GaSn [I-4m2] by DFT-PBE => electronic DOS in a window of about ±0.4 eV centered on the Fermi energy 0.515 states/eV per atom
N5Ta3(001) surface [Cmcm], 5.2 Å thick layer by DFT-PBE => conduction band minimum below the vacuum level 4.44 eV
BiSb3Te6, Cl substituting for Te (site 2 of 6) in a sheet, 1 in 12 by DFT-r2SCAN (remark: doubtful) => cell spin magnetic moment 0.179 Bohr magnetons, largest atomic spin magnetic moment 0.015 Bohr magnetons
BiSb5Te9 [P1], V_Te⁰ center (site 4 of 9), 30-atom supercell, referenced to the pure elements by PBE+D3(BJ) => defect formation enthalpy ΔH_f 1.53 eV
ordered CdS0.5Se0.5(11-20) surface [P3m1], 8.4 Å thick layer by optB86b-vdW => ionization potential 6.09 eV
GeNa4O6Si [Cm] by DFT-PBEsol (remark: doubtful: it includes the strain energy of another functional's geometry) => E_f -2.11 eV/atom
hexagonal CdS(11-20) surface, 4.1 Å thick layer by PBE0@PBE => calculated E_g (direct) 4.026 eV [observed: bulk CdS (wurtzite, P63mc): band gap = 2.45 eV (direct)]
ordered Cs0.5Rb0.5I [P4/mmm], Cs_Rb⁰ center, periodic cell with 32 atoms by HSE06@PBE => calculated largest eigenvalue gap in the neighborhood of the Fermi level 4.529 eV, calculated energy gap between occupied and unoccupied states 4.529 eV
CHf4N3 [I4/mmm], B_N center (site 2 of 2), x_B = 16.7% by rVV10 => electronic DOS in a window of about ±0.4 eV centered on the Fermi energy 0.227 states/eV per atom
ordered Sn0.5Si0.5O2 [C2] by DFT-PBE => CBM effective mass 0.64 mₑ
MgTiB4 [P6/mmm] by DFT-PBE => electronic DOS in a window of about ±0.4 eV centered on the Fermi energy 0.158 states/eV per atom
MnP-type GePt(001) surface, 9.1 Å thick layer by DFT (LDA) => electronic DOS in a window of about ±0.2 eV centered on the Fermi energy 0.444 states/eV per atom
ε-GaSe, two-dimensional structure, 1 ML by r2SCAN+rVV10 => conduction band minimum below the vacuum level 3.65 eV [observed: GaSe (phase not stated): electron affinity = 3.35 eV]
GeSc2Te4, Sb_Ge center in a sheet, site fraction 1/4 by DFT-PBEsol => lattice constant a 4.121 Å, thickness between the outermost atoms 10.39 Å, mean distance between the dopant and its 6 nearest neighbours 3.042 Å, relative change in area per atom 0.598 %
Zr2GeSiO8 [I-4], Y substituting for Zr (site 1 of 2), 1 in 4 by DFT-PBEsol (remark: doubtful) => cell spin magnetic moment 0.003 Bohr magnetons, largest atomic spin magnetic moment 0.002 Bohr magnetons
ordered Sb2S1.5Te1.5, Ge_Sb center (next to 1 S) in a sheet, site fraction 1/8 by DFT-PBE => calculated largest eigenvalue gap in the neighborhood of the Fermi level 0.682 eV, calculated energy gap between occupied and unoccupied states 0.000 eV
ordered TaAs0.5P0.5 [Imm2] by DFT-PBE => lowest zone-center optical phonon frequency (negative if imaginary) 127.3 cm^-1
Co3IrRu [Cm] by DFT-r2SCAN (remark: doubtful: it includes the strain energy of another functional's geometry) => E_f 0.16 eV/atom
Y2AgAuTi4O12 [Pm] by DFT-PBEsol => calculated density 6.240 g cm⁻³, avg. NN distance r_NN 1.942 Å, lattice constant a 5.363 Å, cell parameter along the b axis 7.382 Å, lattice constant c 5.822 Å, cell angle beta (conventional cell) 90.77 °
sphalerite-type CdTe(110) surface, 7.0 Å thick layer by PBE+D3(BJ) => ionization potential 5.28 eV [observed: ionisation energy = 5.8 eV ((110) face)]
Sc2TiSiO7 [Cm], neutral Cu interstitial, 33-atom cell by DFT-PBEsol => cell spin magnetic moment 1 Bohr magnetons, largest atomic spin magnetic moment 0.278 Bohr magnetons
Li4Zn4As3P [P-43m], Si substituting for P, 1 in 4 by DFT-PBEsol (remark: doubtful: it includes the strain energy of another functional's geometry) => energy of substitution 1.47 eV
ordered W0.5Mo0.5(100) surface [C2/m], 13.3 Å thick layer by MACE-MPA-0 (machine-learned potential) => surface energy γ 3.04 J m-2
Cs2HfS3 [P2_1/m] by DFT-PBEsol => lowest zone-center optical phonon frequency (negative if imaginary) 42.12 cm^-1